sX-LDA predicts that hexagonal CdTe (-0.5% [0001] uniaxial strain) (remark: without LO-TO splitting) has a highest zone-center phonon of 150 cm-1. Measurements on unstrained CdTe (F-43m) find a highest zone-centre phonon of 141 cm⁻¹ (Raman scattering). HSE06 predicts that NbPd2 in Immm ((100) plane strained biaxially by -3%, remaining dimensions unchanged) (remark: without LO-TO splitting) has a highest zone-center phonon of 233 cm-1. LDA gives ZrTiMoPd in F-43m a density of states within about 0.2 eV of the Fermi level of 0.504 states/eV per atom and a mean Fermi velocity of 3.846 10⁵ m/s. r2SCAN+D3(BJ)-ATM predicts that KBiSe2 in R3m (under 6 GPa pressure) has a theoretical band gap of 1.5 eV. When KBiSe2 (R-3m) is measured, the optical gap is 1.09 eV (at room temperature, by diffuse reflectance, on a powder).